Computed values

crystal	symmetry	lab value	theory	result
N7 O1 Ti8	Fm-3m	-	r2SCAN+DMFT at 600 K with no U on the anions	DMFT optical conductivity integrated up to 0.5 eV, normalized to the band-structure value 92 %; DMFT-calculated visible light transmission (VLT) through a 10 nm metal layer 55 %; share of incident solar energy absorbed by a flat surface in DMFT 29.3 %; optical absorption coefficient α at λ = 5000 nm (DMFT) 43.4 per μm; DMFT reflectance at 5000 nm 92 %; PM-phase bandgap E$_{g}$ in the DMFT calculation of optical spectra 0.0 eV
calcium ferrite-type NaTi$_{2}$O$_{4}$	-	-	r2SCAN+DMFT at 600 K with no U on the anions	DMFT optical conductivity integrated up to 0.5 eV, normalized to the band-structure value 68 %; DMFT-calculated visible light transmission (VLT) through a 10 nm metal layer 93 %; share of incident solar energy absorbed by a flat surface in DMFT 80.4 %; optical absorption coefficient α at λ = 5000 nm (DMFT) 16.1 per μm; DMFT reflectance at 5000 nm 62 %; PM-phase bandgap E$_{g}$ in the DMFT calculation of optical spectra 0.0 eV
Ti4GeN3	P63/mmc	-	r2SCAN+DMFT at 600 K with no U on the anions	DMFT optical conductivity integrated up to 0.5 eV, normalized to the band-structure value 96 %; DMFT-calculated visible light transmission (VLT) through a 10 nm metal layer 31 %; share of incident solar energy absorbed by a flat surface in DMFT 34.8 %; optical absorption coefficient α at λ = 5000 nm (DMFT) 39.8 per μm; DMFT reflectance at 5000 nm 92 %; PM-phase bandgap E$_{g}$ in the DMFT calculation of optical spectra 0.0 eV
O4 Re1 V1	C2/m	-	r2SCAN+DMFT at 600 K with no U on the anions	DMFT optical conductivity integrated up to 0.5 eV, normalized to the band-structure value 64 %; T$_{vis}$ of a 10 nm film from DMFT 75.6 %; solar absorptance α$_{s}$ of the smooth metallic surface (DMFT) 58 %; optical absorption coefficient α at λ = 633 nm (DMFT) 29.6 per μm; DMFT reflectance at 633 nm 32 %; PM-phase bandgap E$_{g}$ in the DMFT calculation of optical spectra 0.0 eV
N6 Ti5 Zn1	C2/m	-	r2SCAN+DMFT at 600 K with no U on the anions	DMFT optical conductivity integrated up to 0.5 eV, normalized to the band-structure value 91 %; DMFT-calculated visible light transmission (VLT) through a 10 nm metal layer 72 %; share of incident solar energy absorbed by a flat surface in DMFT 45.7 %; optical absorption coefficient α at λ = 5000 nm (DMFT) 44.7 per μm; DMFT reflectance at 5000 nm 94 %; PM-phase bandgap E$_{g}$ in the DMFT calculation of optical spectra 0.0 eV
N4 Si1 Ti6	Cmcm	-	r2SCAN+DMFT at 600 K with no U on the anions	DMFT optical conductivity integrated up to 0.5 eV, normalized to the band-structure value 98 %; DMFT-calculated visible light transmission (VLT) through a 10 nm metal layer 29 %; share of incident solar energy absorbed by a flat surface in DMFT 40.1 %; optical absorption coefficient α at λ = 5000 nm (DMFT) 32.2 per μm; DMFT reflectance at 5000 nm 88 %; PM-phase bandgap E$_{g}$ in the DMFT calculation of optical spectra 0.0 eV
N3 Ti4 Zn1	P6$_{3}$/mmc	-	r2SCAN+DMFT at 600 K with no U on the anions	DMFT optical conductivity integrated up to 0.5 eV, normalized to the band-structure value 96 %; DMFT-calculated visible light transmission (VLT) through a 10 nm metal layer 30 %; share of incident solar energy absorbed by a flat surface in DMFT 40.1 %; optical absorption coefficient α at λ = 5000 nm (DMFT) 28.3 per μm; DMFT reflectance at 5000 nm 85 %; PM-phase bandgap E$_{g}$ in the DMFT calculation of optical spectra 0.0 eV
Ir2 O6 Pb1	P-31m	-	r2SCAN+DMFT at 600 K with no U on the anions	DMFT optical conductivity integrated up to 0.5 eV, normalized to the band-structure value 103 %; T$_{vis}$ of a 10 nm film from DMFT 69.2 %; solar absorptance α$_{s}$ of the smooth metallic surface (DMFT) 63 %; optical absorption coefficient α at λ = 633 nm (DMFT) 22.9 per μm; DMFT reflectance at 633 nm 22 %; PM-phase bandgap E$_{g}$ in the DMFT calculation of optical spectra 0.0 eV
N5 Sc1 Ti4	Immm	-	r2SCAN+DMFT at 600 K with no U on the anions	DMFT optical conductivity integrated up to 0.5 eV, normalized to the band-structure value 93 %; DMFT-calculated visible light transmission (VLT) through a 10 nm metal layer 74 %; share of incident solar energy absorbed by a flat surface in DMFT 33.5 %; optical absorption coefficient α at λ = 5000 nm (DMFT) 58.6 per μm; DMFT reflectance at 5000 nm 96 %; PM-phase bandgap E$_{g}$ in the DMFT calculation of optical spectra 0.0 eV
Li1 N4 Ti4	I4/m	-	r2SCAN+DMFT at 600 K with no U on the anions	DMFT optical conductivity integrated up to 0.5 eV, normalized to the band-structure value 94 %; DMFT-calculated visible light transmission (VLT) through a 10 nm metal layer 37 %; share of incident solar energy absorbed by a flat surface in DMFT 39.9 %; optical absorption coefficient α at λ = 5000 nm (DMFT) 40.2 per μm; DMFT reflectance at 5000 nm 92 %; PM-phase bandgap E$_{g}$ in the DMFT calculation of optical spectra 0.0 eV
N6 Ta1 Ti5	C2/m	-	r2SCAN+DMFT at 600 K with no U on the anions	DMFT optical conductivity integrated up to 0.5 eV, normalized to the band-structure value 90 %; DMFT-calculated visible light transmission (VLT) through a 10 nm metal layer 63 %; share of incident solar energy absorbed by a flat surface in DMFT 21.3 %; optical absorption coefficient α at λ = 5000 nm (DMFT) 75.5 per μm; DMFT reflectance at 5000 nm 97 %; PM-phase bandgap E$_{g}$ in the DMFT calculation of optical spectra 0.0 eV
Ag2 Ni1 O2	C2/m	band gap = 0 eV (a metal, no gap)	r2SCAN+DMFT at 600 K with no U on the anions	DMFT optical conductivity integrated up to 0.5 eV, normalized to the band-structure value 77 %; T$_{vis}$ of a 10 nm film from DMFT 47.1 %; solar absorptance α$_{s}$ of the smooth metallic surface (DMFT) 50 %; optical absorption coefficient α at λ = 633 nm (DMFT) 34.3 per μm; DMFT reflectance at 633 nm 38 %; PM-phase bandgap E$_{g}$ in the DMFT calculation of optical spectra 0.0 eV